hexagonal AlPt5(10-10) [#189], 12.4-Å-thick slab by PBEsol => DOS near EF (about ±0.2 eV) 1.082 states/eV per atom
orthorhombic VMgO3(010) [#63], 15.2-Å-thick slab by HSE12s => electron affinity 3.07 eV
monoclinic ZnSc6Se5(010) [#12], 5.7-Å-thick slab by HISS (remark: doubtful: it includes the strain energy of another functional's geometry) => surface formation energy 0.94 J m-2
Sc6Ir5Pt [Cmmm] by PBEsol => formation energy from the elements -1.03 eV atom⁻¹
In3Al3PAs5 [Pm], Mg substituting for Al (next to 3 As and 1 P), 1 in 6 by HSE06 => theoretical largest Eg near the Fermi energy 1.286 eV, theoretical energy of the lowest unoccupied state relative to the highest occupied state 0.000 eV
orthorhombic GaNb3C [#63], neutral Ga monovacancy (V_Ga), pure-element reservoirs, 30-atom supercell by PBEsol => formation energy E_f 3.31 eV
cubic CoFeVTi [#216] by PBEsol => net magnetization 0.42 Bohr magnetons per atom
rhombohedral TaFeNi2O6 [#146], O-site S (S_O) (site 1 of 2), sublattice concentration 1/24 by revPBE0 => theoretical largest Eg near the Fermi energy 3.365 eV, theoretical energy of the lowest unoccupied state relative to the highest occupied state 3.365 eV, total spin magnetic moment of the cell 20 μ_B, largest local magnetic moment (spin contribution) 4.120 μ_B
corundum-type vanadium trioxide by CHGNet 0.3.0 (machine-learned potential) => volume per atom 10.8 A^3/atom [observed: volume = 9.86 Å³/atom (diffraction)]
trigonal Bi3Te2Se [#164], neutral Te-on-Se antisite defect (Te_Se), 36-atom supercell by B1WC (remark: doubtful) => theoretical largest Eg near the Fermi energy 0.228 eV, theoretical energy of the lowest unoccupied state relative to the highest occupied state 0.228 eV
triclinic CrBaP2O7 [#2] by PBEsol => net magnetization 0.36 Bohr magnetons per atom
monoclinic GaTa4Hf4Si3 [#3] by PET-OMat-S (machine-learned potential) => bulk elastic modulus 164 GPa
monoclinic Al2In3N3P2(010) [#8], 3.6-Å-thick slab by HSE06 => electron affinity 3.31 eV
tetragonal Bi2PdY(100) [#129], 6.9-Å-thick slab by PET-OMAD-S (machine-learned potential) => surface formation energy 0.78 J m-2
hexagonal Sn2In3CoCa3 [#189], neutral Ca monovacancy (V_Ca), pure-element reservoirs, 27-atom supercell by r2SCAN+rVV10 (remark: doubtful: it includes the strain energy of another functional's geometry) => formation energy E_f 1.85 eV
PdSn2 [Fm-3m], neutral Pd vacancy, 24-atom cell by r2SCAN => mean outward displacement of first-shell atoms from the defect site -0.081 Å, maximum host-atom displacement 0.082 Å
rhombohedral Ag3Rb2CsAsP [#160] by r2SCAN => conduction-band effective mass 0.34 m0
tetragonal SnGaAg2Ba(100) [#129], 4.7-Å-thick slab by PBEsol => surface formation energy 0.72 J m-2
RuAl12 [Im-3] by PBEsol => Poisson's ratio (Voigt–Reuss–Hill average) 0.239, polycrystalline longitudinal sound velocity 7.384 km s⁻¹, transverse sound velocity vt of the polycrystalline aggregate 4.325 km s⁻¹, Debye temperature from elastic constants 566.4 K
trigonal ordered PtSSe0.75Te0.25 [#156], Pt-site Ga (Ga_Pt) (next to 6 Se), sublattice concentration 1/12 by optB88-vdW (remark: doubtful: it includes the strain energy of another functional's geometry) => substitutional energy -0.34 eV
cubic Bi2Pt2O7 (bismuth platinate) [#227], Bi-site As (As_Bi), sublattice concentration 1/8 by r2SCAN => a 10.41 Å, mean distance between the dopant and its 8 nearest neighbours 2.487 Å, ΔV_atom/V_atom -0.307 %
rhombohedral ordered K0.8Na0.2At [#166] by r2SCAN => conduction-band effective mass 0.27 m0
tetragonal Cu4Nb5Si4 [#87], Cu-site Pd (Pd_Cu), sublattice concentration 1/12 by r2SCAN+SOC => substitutional energy -0.40 eV
orthorhombic Sn2AuAg [#58] by r2SCAN => theoretical band-gap energy 0.00 eV